hexagonal S7 Sn1 Sr3 Te1 in P63 / DD-r2SCANH with spin-orbit coupling / offset of the lowest direct gap above the band gap computed with DD-r²SCANH 0.02 eV
cubic dicesium molybdate in Fd-3m / HSE06 / formation enthalpy -2.02 eV atom⁻¹ [experiment: Cs2MoO4 (Pnma): formation enthalpy = -1514 kJ/mol (298.15 K, solution calorimetry)]
TbIrPt2Ge4 in C2/m / r2SCAN / V/N 17.8 Å³/atom
tetragonal Cd1 Te2 in P-421m / r2SCAN+rVV10 / V/N 33.2 Å³/atom
tetragonal Cl1 O3 Sc1 Sr2 in P4/nmm / r2SCAN+rVV10 / magnetic moment 0.00 Bohr magnetons per atom
monoclinic Li3 O2 Tl1 in C2 / r2SCANh / magnetic moment 0.00 Bohr magnetons per atom
YPaO4 in P4/mmm / r2SCAN / electronic dielectric permittivity εel (r2SCAN meta-GGA) 4.99
orthorhombic Ir2 Ni3 Pt1 Ta2 in Amm2 / r2SCAN / magnetic moment 0.00 Bohr magnetons per atom
hexagonal N4 Si2 Sr1 Zn1 in P6322 / r2SCAN / formation enthalpy -1.17 eV atom⁻¹
triclinic Au1 Cu1 F5 in P-1 / r2SCAN / magnetic moment 0.00 Bohr magnetons per atom
smithsonite (zinc carbonate) / r2SCAN / electronic dielectric permittivity εel (r2SCAN meta-GGA) 3.24
orthorhombic Cu1 Li1 Nb2 Se4 in Pnnm / r2SCAN+rVV10 / crystal density 6.74 g/cm³ / energy above the convex hull of competing phases 83 meV per atom / cohesive energy 4.70 eV atom⁻¹